First-principles data

Crystal & Space group & Case & lab value & Method & Remark & net magnetization [μ_B/atom] \\
\hline
Mn$_{2}$K$_{3}$SbO$_{6}$ & C2/m, No. 12 & - & - & DFT-r2SCAN & - & 0.00 \\
chromium monosilicide & F$\bar{4}$3m, No. 216 & - & - & SCAN & - & 1.04 \\
CoMnK$_{2}$F$_{6}$ & P4/mmm, No. 123 & +0.8% uniaxial strain along [100] & - & DFT-PBEsol & not the ground state & 0.77 \\
NiCoFePt & Pmm2, No. 25 & - & Fe0.25Co0.25Ni0.25Pt0.25 (alloy, Fm-3m): saturation moment per atom = 1.464 μB (magnetization isotherm at 50 K) & DFT-r2SCAN & - & 1.48 \\
cubic LaCoO3 & Pm-3m & - & LaCoO3 (phase not stated): saturation moment per atom = 0.14 μB (film, 10 K, epitaxially strained on LSAT(111)) & DFT-PBEsol & doubtful & 0.31 \\
NiPtFe$_{6}$ & P4/mmm, No. 123 & - & - & SCAN & - & 2.27 \\
CdCePd & P-62m & - & - & DFT-r2SCAN & doubtful & 0.32 \\
MnCuRbN$_{2}$ & P$\bar{4}$m2, No. 115 & - & - & DFT-PBE & - & 0.60 \\
CrFeRbF$_{6}$ & Imma, No. 74 & - & - & PBE+U & - & 0.00 \\
Fe$_{2}$RbS$_{3}$ & Cmcm, No. 63 & +1.6% uniaxial strain along [100] & - & DFT-r2SCAN & - & 0.83 \\
MnKP$_{2}$S$_{7}$ & C2, No. 5 & - & - & DFT-HSE06 & - & 0.36 \\
VNCl & Cmmm, No. 65 & at 6 GPa & - & HSEsol & - & 0.22 \\
Ru$_{6}$LaDyC$_{4}$ & P6/mmm, No. 191 & +3.6% biaxial strain in the (11-20) plane, other dimensions held & - & DFT-r2SCAN & - & 0.41 \\
RuLaSrBaO$_{6}$ & R3, No. 146 & -1.5% biaxial strain in the (0001) plane & - & AM05 & - & 0.30 \\
WReS2Se2 & P-6m2 & at 4 GPa & - & DFT (LDA) & - & 0.00 \\
dinickel germanide & P6$_{3}$/mmc, No. 194 & on the lattice of Ni2Si & - & DFT-PBE & - & 0.00 \\
FePtNi6 & P4/mmm & +1% biaxial strain in the (110) plane & - & DFT-PBEsol & - & 0.86 \\
CoFe & Cmmm & -3% biaxial strain in the (001) plane & unstrained Fe0.5Co0.5 (Pm-3m): saturation moment per atom = 2.42 μB (magnetization) & DFT-r2SCAN & - & 2.32 \\
tetrataenite (FeNi) & - & - & Fe0.5Ni0.5 (alloy, Fm-3m): saturation moment per atom = 1.65 μB (magnetisation) & DFT (LDA) & - & 1.62 \\
CoCu$_{2}$SiO$_{4}$ & I$\bar{4}$2m, No. 121 & - & - & DFT-PBE & - & 0.38 \\
Cd3CuO4 & C2/m & - & - & DFT-HSE06 & - & 0.12 \\
CrCuInAl & P4mm & - & - & DFT-PBE & not the ground state & 0.62 \\
NaMnAsO4 & Pnma & - & - & DFT-r2SCAN & not the ground state & 0.71 \\
manganese diboride & P6/mmm, No. 191 & -0.8% biaxial strain in the (0001) plane & unstrained MnB2 (P6/mmm): saturation moment per atom = 0.19 μB (per Mn atom, corrected for Mn3B4 impurity) & DFT (LDA) & - & 0.00 \\